- CuO4Sn3 (No. 99), ε_biax = +3% in the (100) plane: DFT-LDA V/N 16.0 Å³ per atom
- CoGe2Ni3Si2 (No. 6): DFT (PBE) V/N 12.9 Å³ per atom
- Ba2O6TiZr (No. 123), ε_biax = +1% in the (110) plane: r2SCAN meta-GGA V/N 14.0 Å³ per atom
- PbHfS3 (Pnma): SevenNet-l3i5 (machine-learned potential) V/N 24.8 Å³ per atom [experimental value: volume = 23.40 Å³/atom (diffraction)]